Computed values

Task: estimate the TM result for Ag-site Mn (Mn_{Ag}) (2-fold site) in AgSbS2 (P-1, no. 2) (1 in 8).
Answer: total magnetization of the cell 4 μ_B and max. atomic spin moment ms 4.159 μ_B

Task: estimate the HSE06 result for a two-dimensional crystal of SiBiTe3.
Answer: E_vac − E_CBM 3.8 eV

Task: estimate the HSE03 result for the (0001) surface plane of Mg3YSc3 (P63/m, no. 176) (7.8 Å film) (remark: doubtful: it includes the strain energy of another functional's geometry).
Answer: specific surface energy 1.1 J/m^2

Q: What does DD-RSH-CAM give for AgGeTaO5 (C2/c, no. 15)?
A: The computed widest gap in the density of states around EF is 5.502 eV and the computed energy separation between the highest filled and lowest empty states is 5.502 eV.

Task: estimate the r2SCAN+rVV10 result for Ge-site In (In_{Ge}) in KGeH3 (P21/m, no. 11) (1 in 6).
Answer: total magnetization of the cell 1 μ_B and max. atomic spin moment ms 0.035 μ_B

Task: estimate the HSE06 result for the (101) surface plane of ordered PbSe0.5Te0.5 (I41/amd, no. 141) (11.2 Å film).
Answer: computed band-gap energy 1.3 eV
In the lab, bulk PbSe0.5Te0.5 (alloy, Fm-3m) shows a band gap of 0.3 eV (300 K, optical gap).

Task: estimate the PET-OMat-S (machine-learned potential) result for a neutral Cd-on-Zn antisite defect (Cd_{Zn}) (next to 4 S) in Cd4Zn2S5Te (P3m1, no. 156) (36-atom cell, from the pure elements).
Answer: ΔEf 0.0 eV

Q: What does PBEsol give for Rh3Cu (I4/mmm)?
A: The B0 is 258 GPa.

Q: What does PBEsol give for a neutral Ga vacancy defect (Va_{Ga}) in V6PtGa (Pm-3, no. 200) (32-atom cell)?
A: The mean density of states in a window of roughly ±0.4 eV centred on EF is 1.261 states/eV per atom.

Q: What does r2SCAN give for Pt-site Pd (Pd_{Pt}) in Pt2CuAl3 (P-4m2, no. 115) (1 in 8)?
A: The lattice parameter along the a axis is 4.135 angstrom, the c-axis lattice parameter is 5.880 angstrom, the average bond length at the dopant site (8 nearest neighbors) is 2.543 angstrom and the change in cell volume per atom is -0.028 %.

Q: What does MS1 give for a (0001) film of Ru2Co5 (about 14 Å thick ({111} on the underlying cubic axes))?
A: The mean density of states in a window of roughly ±0.2 eV centred on EF is 0.847 states/eV per atom, the spin polarisation of the electronic states near the Fermi level is -11.67 % and the max. atomic spin moment ms is 1.888 μ_B.

Task: estimate the PBEsol result for the (100) surface plane of NpNi2Ge2 (I4/mmm, no. 139) (6.0 Å film) (remark: not the ground state; doubtful).
Answer: specific surface energy 1.8 J/m^2

Q: What does PBEsol give for Sc6In2O (Fm-3m, no. 225)?
A: The volume per atom is 19 A^3/atom.

Task: estimate the r2SCAN result for a neutral Ni vacancy defect (Vac_{Ni}) (site 2 of 5) in Ni5Cu7 (Pmm2, no. 25) (48-atom cell).
Answer: average outward relaxation of the first-neighbor shell around the defect -0.021 angstrom and largest displacement magnitude among host-lattice atoms 0.065 angstrom

Q: What does r2SCAN+SOC give for Sc-site Mg (Mg_{Sc}) in ScBiRu2O6 (R3, no. 146) (1 in 4) (remark: doubtful: it includes the strain energy of another functional's geometry)?
A: The energy of substitution is 2.6 eV.

Task: estimate the PET-MAD-S 1.6 (machine-learned potential) result for Mo2CSi (P-6m2).
Answer: heat of formation -0.2 eV atom⁻¹

Q: What does r2SCAN give for C-site B (B_{C}) (site 5 of 6) in Ta2TiSi3C6 (P3m1, no. 156) (1 in 18)?
A: The mean density of states in a window of roughly ±0.4 eV centred on EF is 0.289 states/eV per atom.

Task: estimate the SCAN+rVV10 result for Ge substituting for Al in Mg6GaAl (P4/mmm) (1 in 4) (remark: doubtful: it includes the strain energy of another functional's geometry).
Answer: energy of substitution -0.5 eV

Q: What does HSE03 give for the neutral C interstitial (C_{i}) in ordered NbW0.5Mo0.5 (P4/mmm, no. 123) (32-atom cell)?
A: The mean density of states in a window of roughly ±0.4 eV centred on EF is 0.549 states/eV per atom.

Q: What does HSE06 give for NaSc2BiO6 (R3, no. 146)?
A: The computed energy separation between the highest filled and lowest empty states is 3.508 eV.

Q: What does r2SCAN give for NbWRu2Co4 (P4mm)?
A: The lattice parameter along the a axis is 3.695 angstrom, the c-axis lattice parameter is 7.325 angstrom, the density is 11.87 g cm⁻³, the mean nearest-neighbour (NN) spacing is 2.549 angstrom and the average distance d_avg from Nb to the 12 nearest atoms is 2.625 angstrom.

Task: estimate the r2SCAN0 result for Al-site Cd (Cd_{Al}) (4-fold site) in brownmillerite-type Ca2Al2O5 (1 in 8).
Answer: computed widest gap in the density of states around EF 4.189 eV, computed energy separation between the highest filled and lowest empty states 0.626 eV, total magnetization of the cell 1 μ_B and max. atomic spin moment ms 0.271 μ_B

Task: estimate the HSE12 result for the (110) surface plane of WMo2Co2 (I4mm, no. 107) (8.8 Å film) (remark: doubtful).
Answer: work function Φ 4.8 eV

Q: What does r2SCAN give for the (10-10) surface plane of Co5Pd (P-3m1, no. 164) (4.4 Å film)?
A: The mean density of states in a window of roughly ±0.2 eV centred on EF is 0.824 states/eV per atom, the spin polarisation of the electronic states near the Fermi level is -63.59 % and the max. atomic spin moment ms is 2.136 μ_B.

Task: estimate the SevenNet-l3i5 (machine-learned potential) result for In-site Si (Si_{In}) in HfFeRhIn (F-43m, no. 216) (1 in 8).
Answer: energy of substitution -0.9 eV

Q: What does TM give for Fe-site Ni (Ni_{Fe}) in Co2FeSi (P4/mmm, no. 123) (1 in 8)?
A: The mean density of states in a window of roughly ±0.4 eV centred on EF is 0.508 states/eV per atom, the spin polarisation of the electronic states near the Fermi level is -19.03 %, the total magnetization of the cell is 39.62 μ_B and the max. atomic spin moment ms is 2.796 μ_B.

Q: What does vdW-DF2 give for the (10-10) surface plane of CaMgIn (P-62m, no. 189) (6.9 Å film) (remark: doubtful: it includes the strain energy of another functional's geometry)?
A: The specific surface energy is 0.8 J/m^2.

Task: estimate the r2SCAN+D4 result for K2HSBr (P21/m, no. 11).
Answer: volume per atom 28 A^3/atom

Task: estimate the PBEsol+DMFT result for the (110) surface plane of TiCoNiCu (P4mm, no. 99) (4.2 Å film).
Answer: computed band-gap energy 0.0 eV

Q: What does TASK give for the (010) surface plane of Cr2B (Fddd, no. 70) (5.5 Å film)?
A: The work function Φ is 3.4 eV.
Experiment gives Cr2B (Fddd) a work function of 2.46 eV (extrapolated to 0 K from linear high-temperature dependence).

Task: estimate the PET-OMat-S (machine-learned potential) result for a neutral Ag vacancy (5-fold site) in Ca2Ag3AlSn4 (P-4m2) (30-atom cell, from the pure elements).
Answer: ΔEf 0.3 eV

Q: What does MS2 give for a neutral Se vacancy defect (Vac_{Se}) (site 2 of 5) in ordered W0.75Mo0.25Se1.25Te0.75 (P1, no. 1) (24-atom cell, from the pure elements) (remark: doubtful: it includes the strain energy of another functional's geometry)?
A: The ΔEf is 3.3 eV.